First-principles data

* PtNi2 in P2/m, (001) in-plane biaxial strain of +1.5%, no out-of-plane cell relaxation: PBEsol net magnetic moment μ 0.55 Bohr magnetons per atom
* ordered Sn0.5Ge0.5Se2 in Cmmm: PBE average DOS within approximately ±0.2 eV of the Fermi level 0.447 states/eV per atom
* YbPbTe2 in R-3m: PBEsol (remark: doubtful) formation energy -1.01 eV/atom
* LuIn3 in Pm-3m: PBE formation energy -0.32 eV/atom
* SnO in Cmce: r2SCAN+rVV10 volume per atom 17.6 A^3/atom [experiment: SnO (P4/nmm): volume = 17.46 Å³/atom (diffraction)]
* Fe2Se3O9 in P63/m, ε = +3% along [0001], all other strain components zero: r2SCAN (remark: not the ground state) maximum atom-resolved spin moment 4.120 Bohr magnetons, strain energy per atom 3.931 meV atom⁻¹, uniaxial tensile stress (negative in compression) 3.364 GPa
* NbW2ReS8 in P3m1: PBE+D3(BJ) lattice parameter a 3.200 Å, unit-cell parameter c 23.77 Å, D_calc 7.115 g/cc, mean nearest-neighbour (NN) spacing 2.416 Å
* MgZn5O6 in P-3m1: WC volume per atom 9.6 A^3/atom
* Ti3Nb2C2N3 in R3m, under biaxial strain of +2.25% in the (0001) plane: PBE strain along the (0001) plane normal -1.661 %
* pyrochlore Lu2Zr2O7 in Fd-3m: PBEsol volume per atom 12.6 A^3/atom
* BaPtPb in P-6m2: PBEsol lowest ω_opt(Γ) (< 0 if imaginary) 53.83 cm⁻¹
* ordered ZnSe0.25Te0.75 in R3m: PBE electron effective mass 0.07 m_e